Simulation summary

Cd5S4Te [I-4m2] by DFT (LDA) -> theoretical maximum gap around the Fermi energy 0.261 eV, theoretical HOMO-LUMO gap 0.261 eV; vs lab value: CdS0.8Te0.2 (alloy, wurtzite, P63mc): optical gap 2.0 eV (film, direct allowed transition, optical transmission)
Sc4In2AlN7 [No. 8] by rev-vdW-DF2 -> theoretical maximum gap around the Fermi energy 1.189 eV, theoretical HOMO-LUMO gap 1.189 eV
SrWO4 [No. 15], Bi_W center, 1 out of 4 by r²SCAN+rVV10 -> theoretical maximum gap around the Fermi energy 2.504 eV, theoretical HOMO-LUMO gap 0.000 eV
GaAl3N4 [Cc], neutral Al vacancy (site 2 of 3), 32-atom cell by HSEsol (remark: doubtful) -> theoretical maximum gap around the Fermi energy 1.393 eV; vs lab value: Al0.75Ga0.25N (alloy, wurtzite, P63mc): band gap 5.25 eV (film, 300 K, deep-UV photoluminescence)
SnPS3, Tl_Sn center in a sheet, dopant: Tl, 25% by DFT-HSE06 -> theoretical maximum gap around the Fermi energy 1.635 eV, theoretical HOMO-LUMO gap 0.546 eV, net spin magnetization integrated over the cell 1 Bohr magnetons, maximum site-projected spin moment 0.240 Bohr magnetons
SrIn2I4 [No. 12], Te_I center (3-fold site), 1 out of 20 by rVV10 -> theoretical maximum gap around the Fermi energy 1.678 eV, theoretical HOMO-LUMO gap 0.103 eV
wolframite-type ScTaO4 [P2/c] by vdW-DF-C09 -> theoretical maximum gap around the Fermi energy 4.050 eV, theoretical HOMO-LUMO gap 4.050 eV
Zn7S2Te5 [No. 160], Va_Zn^{0} center (site 6 of 7), 42-atom supercell by DFT-PBEsol -> theoretical maximum gap around the Fermi energy 0.337 eV, theoretical HOMO-LUMO gap 0.000 eV
monoclinic WO3 [No. 14], Re_W center (site 1 of 2), 1 out of 8 by WC (remark: doubtful) -> theoretical maximum gap around the Fermi energy 0.237 eV; vs lab value: undoped WO3 (P21/c): band gap 2.75 eV (crystalline)
chalcopyrite AgAlSe2, Na_Al center, 1 out of 8 by r²SCAN+D3(BJ)-ATM -> theoretical maximum gap around the Fermi energy 1.829 eV, theoretical HOMO-LUMO gap 0.000 eV; vs lab value: undoped AgAlSe2 (chalcopyrite, I-42d): band gap 2.55 eV
Sr3CaO4 [Pm-3m] by r²SCAN+D4 -> theoretical maximum gap around the Fermi energy 3.819 eV, theoretical HOMO-LUMO gap 3.819 eV
V4HfTiO10 [No. 38], S_O center (next to 1 Hf and 2 V), 1 out of 30 by DFT-HSE06 -> theoretical maximum gap around the Fermi energy 2.188 eV, theoretical HOMO-LUMO gap 2.188 eV, net spin magnetization integrated over the cell 24 Bohr magnetons, maximum site-projected spin moment 1.649 Bohr magnetons